DFT results

[VASP (PBEsol)] diamond (C), doped with 10^18.8 cm⁻³ B, grown at 1700 °C: log₁₀(p/cm⁻³) = 17.50, log10 of the solubility limit in cm⁻³ = 20.32, supersaturation in energy terms = -1.24 eV
[HSE06] Ge2ON2 (space group Cmc21): calculated E_g (direct) = 4.53 eV, mass density = 4.52 g cm⁻³, energy above the lowest-energy combination of other phases = -17 meV per atom
[PBE] dhcp La (101̄2) surface: E_vac − E_F = 2.92 eV; vs experiment: La (P63/mmc): work function = 3.5 eV (photoelectric measurement)
[PBEsol] Pt overlayer separated from the (110) face of GaP by 1 silicon planes: log₁₀ D(E_midgap) = 14.20 per eV and cm², ideal work of adhesion = 1.60 J/m2
[r2SCAN] Ag₂Au₃SeS₄ (space group C2/m): calculated energy band gap = 0.34 eV
[r2SCAN] GdCoIn₅ (space group P4/mmm): V/N = 22.2 Å^3/atom
[an independent-particle absorption spectrum with spin-orbit coupling (r²SCAN, with G0W0's shift)] InGa₃N₄ (space group P6₃mc), gap: G0W0, wavelength: 589, thickness: 500: calculated SOC-included offset of the absorption edge above E_g = 0.02 eV, n(589 nm) with SOC = 2.43, Δn (589 nm, with SOC) = 0.016
[r2SCAN] D019 Fe₃Sn (space group P6₃/mmc): highest magnetic moment on any atom = 2.78 Bohr magnetons, volume magnetization μ_0M = 1.64 T, abs((N_↑ − N_↓)/(N_↑ + N_↓)) at E_F = 33 %, energy of the lowest non-ferromagnetic order relative to the ferromagnetic state = 49 meV per magnetic atom; vs experiment: ordered moment = 2.27 μB (D0_19, for Fe, 77 K), saturation magnetisation = 1.48 T (300 K)